Computed values

When In3GaSb4 (No. 215) is calculated with LDA, the bulk modulus is 49 GPa.

We ran EAM (force field) on Fe2PtNi (Pmmm) and found that its bulk modulus is 167 GPa.

When Ta3NbAs4P4 (No. 8) is calculated with PET-MAD-S 1.6 (machine-learned potential), the bulk modulus is 132 GPa.

We ran r2SCAN on GeSi5 (No. 12) and found that its bulk modulus is 93 GPa.

We ran PET-OMat-S+D3(BJ) (machine-learned potential) on Cs2Ga2TeS3 (No. 1) and found that its bulk modulus is 16 GPa.

When Hf4Ti3N7 (No. 166) is calculated with SevenNet-0 (machine-learned potential), the bulk modulus is 278 GPa.

When K4SeS (P4/mmm) is calculated with PBE, the bulk modulus is 17 GPa.

When MgCdIn4O8 (No. 216) is calculated with SevenNet-0+D3(BJ) (machine-learned potential), the bulk modulus is 131 GPa.

We ran PBE+D3(BJ) on InGa3Te2Se2 (No. 156) and found that its bulk modulus is 28 GPa.

When In2GaPAs2 (No. 44) is calculated with PBEsol, the bulk modulus is 60 GPa.

When InGaS2 (No. 160) is calculated with PBE+D3(BJ), the bulk modulus is 32 GPa.

When Na2ClF (P4/mmm) is calculated with PBE, the bulk modulus is 30 GPa.

When γ-nickel is calculated with PBEsol, the bulk modulus is 233 GPa. In the lab, it shows a bulk modulus of 186 GPa.

We ran GFN1-xTB (tight binding) on Ti4CN3 (No. 47) and found that its bulk modulus is 245 GPa.

When Zr2OsCu (P4/mmm) is calculated with MACE-MPA-0 (machine-learned potential), the bulk modulus is 155 GPa.

We ran MACE-MPA-0 (machine-learned potential) on TaNbCN (P3m1) and found that its bulk modulus is 288 GPa.

We ran PET-OMat-S+D3(BJ) (machine-learned potential) on HfZrP2Cl2 (No. 6) and found that its bulk modulus is 33 GPa.

When Hf7TiC5 (No. 8) is calculated with SevenNet-l3i5 (machine-learned potential), the bulk modulus is 169 GPa.

We ran r2SCAN on rock-salt lutetium monoselenide and found that its bulk modulus is 93 GPa.

We ran SevenNet-l3i5 (machine-learned potential) on Sn5Si3 (No. 215) and found that its bulk modulus is 47 GPa.

When Au2Cu2In3Sn (No. 156) is calculated with MACE-MPA-0 (machine-learned potential), the bulk modulus is 67 GPa.

When Sr4PdPb (No. 31) is calculated with PET-OMAD-S (machine-learned potential), the bulk modulus is 24 GPa.

When Zn3CdO4 (No. 215) is calculated with r2SCAN, the bulk modulus is 138 GPa.

When Hf3ZrO8 (No. 1) is calculated with PBEsol, the bulk modulus is 218 GPa.

We ran PBE on SnGe7 (No. 215) and found that its bulk modulus is 54 GPa.

We ran EAM (force field) on Fe2Pt3Ni3 (No. 99) and found that its bulk modulus is 187 GPa.

When Ag4Al3GaSe4Te4 (No. 5) is calculated with PET-OMat-S+D3(BJ) (machine-learned potential), the bulk modulus is 50 GPa.

When zinc germanium nitride (No. 160) is calculated with PET-MAD-S 1.6 (machine-learned potential), the bulk modulus is 160 GPa.

We ran PET-OMAD-S (machine-learned potential) on Hf3TiCN3 (P4mm) and found that its bulk modulus is 248 GPa.

When Nb2GeS (No. 44) is calculated with PET-OMat-S (machine-learned potential), the bulk modulus is 162 GPa.

When vacancy-ordered double perovskite Rb2SnCl6 (Fm-3m) is calculated with r2SCAN, the bulk modulus is 14 GPa.

When MnV3Al2B4 (No. 8) is calculated with MACE-MPA-0 (machine-learned potential), the bulk modulus is 235 GPa.